Computed values

Compound; Symmetry; Case; measured; Theory; Result
GeSi₃; Cmcm; -; -; LDA; atomic volume 20.1 A^3/atom
CsYHgSe3; Cmcm; +2% biaxial strain in the (001) plane, other dimensions held; -; PBEsol; "directionally averaged hole effective mass (harmonic mean) 0.405 m_0; energy relative to the unstrained structure 4.179 meV/atom; average in-plane stress (tensile positive) 1.085 GPa"
monoclinic ZrO2; P21/c; at 4 GPa; ZrO2 (monoclinic, P21/c) at ambient pressure: smallest direct gap 5.3 eV (electron energy loss spectroscopy); HSE06@PBE; computed smallest direct gap 5.784 eV
Ge₃Si₃N₈; R-3m; (0001) biaxial strain, ε = +0.5%; -; SevenNet-0 (machine-learned potential); "energy relative to the unstrained structure 0.959 meV/atom; average in-plane stress (tensile positive) 3.252 GPa"